DFT results

Compound & Space group & System & experimental value & Method & Remark & Result \\
\hline
monoclinic MgY$_{2}$ZrO$_{6}$ & P2$_{1}$/c, monoclinic & neutral magnesium vacancy, cell size N$_{atoms}$ = 40 & - & HSE06 & - & computed widest gap near the Fermi level 4.952 eV; computed gap between filled and empty levels 0.277 eV; net spin moment of the cell 2 μB; largest spin moment on one atom 0.420 μB \\
MgTi$_{2}$Ir$_{2}$ & - & slab model of the (101) surface, around 11 Å in thickness, indices relative to the ordered structure's axes & - & HSE03 & - & work function 3.76 eV \\
alpha-HoSF & - & - & volume = 16.11 Å³/atom (diffraction) & SevenNet-0 (machine-learned potential) & - & volume 16.2 Å³/atom \\
monoclinic Mg$_{5}$MnS$_{6}$ & C2/m, monoclinic & bismuth at the manganese position, 1 of 4 replaced & - & r2SCAN & doubtful & net spin moment of the cell 14 μB \\
trigonal In$_{3}$Sb$_{2}$ (10-10) surface & P-3m1, trigonal & 17.0 Å thin film & - & LDA & doubtful: it includes the strain energy of another functional's geometry & surface energy 0.58 J/m2 \\
monoclinic Hg$_{2}$Zn$_{3}$S$_{4}$Se (010) surface & Cm, monoclinic & 3.9 Å thin film & - & r2SCAN & - & computed smallest direct gap 2.274 eV \\
VNi$_{5}$ & - & slab model of the (110) surface, around 9 Å thick, {311} surface in the parent cubic setting, substitutional Cu on the outermost Ni sites & - & PBEsol & - & work function 4.68 eV \\
tetragonal W$_{4}$Rh$_{5}$Zn (110) surface & P4/mmm, tetragonal & 5.8 Å thin film & - & r2SCAN & - & density of states within about 0.2 eV of the Fermi level 0.824 states/eV per atom \\
Ti5FeN6 & C2/m & - & - & r2SCAN & not the ground state & lattice constant a 5.184 Å; lattice constant b 8.972 Å; lattice constant c 5.185 Å; density 5.541 g/cm³; mean distance to the nearest neighbour 2.102 Å; β of the conventional cell 109.5 ° \\
monoclinic Cs$_{2}$Li$_{3}$I$_{5}$ (010) surface & C2/m, monoclinic & 7.0 Å thin film & - & LDA & - & electron affinity 1.64 eV \\
In6PAs4Sb & P3m1 & neutral In vacancy (site 5 of 6), 36-atom cell, from the pure elements & - & HSE06 & doubtful: it includes the strain energy of another functional's geometry & defect formation energy 2.42 eV \\
monoclinic Zr$_{3}$C$_{2}$O (010) surface & C2/m, monoclinic & 9.8 Å thin film & - & r2SCAN & - & density of states within about 0.2 eV of the Fermi level 0.382 states/eV per atom \\